Simulation summary

LDA predicts that Cu3Au (space group Pmmm, no. 47) has a mean atomic volume of 12.5 Å³ per atom. In experiments on Cu3Au (Pm-3m), the volume is 13.08 Å³/atom (diffraction).
LDA predicts that PdV (space group P2/m, no. 10) (remark: doubtful: it includes the strain energy of another functional's geometry) has a formation energy per atom of -0.21 eV per atom.